Task: estimate the LC-ωPBE result for Li2SnSSe2 [Imm2].
Answer: lowest optical phonon at the zone centre (negative if imaginary) 52.68 cm⁻¹

Task: estimate the HSE06 result for LiVCoAl [F-43m].
Answer: lattice constant a 5.688 Å, density 5.189 g/cm³, mean distance to the nearest neighbour 2.463 Å, shortest distance from Co to its first shell of neighbours 2.463 Å and longest distance from Co to its first shell of neighbours 2.463 Å

Task: estimate the DD-RSH-CAM result for Rb2PtF4Cl2 [I4/mmm].
Answer: calculated band gap 6.02 eV

Q: What does LDA (VWN) give for ZrZn2Ge [P4/mmm]?
A: The calculated band gap is 0.00 eV.

Q: What does B1WC give for Li2SrO2 [P-3m1]?
A: The calculated band gap is 5.61 eV.

Q: What does PBEsol give for CaCu2Ga3 [P6/mmm]?
A: The density of states within about 0.2 eV of the Fermi level is 0.257 states/eV per atom, the shear modulus (Hill average) is 54.89 GPa, the Young's modulus (Hill average) is 135.9 GPa, the elastic constant C11 is 144.0 GPa, the elastic constant C12 is 50.74 GPa and the elastic constant C13 is 48.45 GPa.

Task: estimate the HSE12s result for Y3Pt2Ga [P4/mmm].
Answer: volume 21.9 Å³ per atom

Task: estimate the PBEsol result for Hf2MnRh [P4/mmm].
Answer: volume 15.9 Å³ per atom

Task: estimate the GAM result for LaZrBi [P4/nmm].
Answer: density of states within about 0.4 eV of the Fermi level 1.252 states/eV per atom

Q: What does LDA give for ordered AlP0.25As0.5Sb0.25 [P-42m]?
A: The transverse speed of sound in a polycrystal is 3.260 km/s and the elastic Debye temperature is 379.0 K.

Task: estimate the r2SCAN result for MgZnAl [I4mm].
Answer: resistivity from phonons at 300 K (in the basal plane) 5.269 μΩ cm, resistivity from phonons at 300 K (along c) 5.864 μΩ cm, electron-phonon coupling constant λ 0.417 and electrons' mean free path at 300 K 15.77 nm

Q: What does HSE06 give for CaNi2PdZn2 [P-3m1]?
A: The volume is 16.2 Å³ per atom.

Q: What does vdW-DF3-opt1 give for CaF2 (calcium fluoride) [Fm-3m] (+2.25% [110]/[001] shear strain)?
A: The calculated band gap is 7.22 eV.
In the lab, unstrained CaF2 (Fm-3m) shows a band gap of 12.1 eV.

Q: What does HSE06 give for monoclinic silver carbonate?
A: The volume is 13.6 Å³ per atom.
Experimentally, it has a volume of 12.57 Å³/atom (diffraction).

Task: estimate the PBEsol result for Sc6InBi2S3 [C2/m].
Answer: lowest optical phonon at the zone centre (negative if imaginary) 41.62 cm⁻¹

Q: What does HSE06+D3 give for NbOI2 (niobium oxide diiodide) [C2/m]?
A: The density is 5.510 g/cm³, the mean distance to the nearest neighbour is 2.371 Å, the lattice constant a is 15.74 Å, the lattice constant b is 3.846 Å, the lattice constant c is 7.490 Å and the β of the conventional cell is 105.3 °.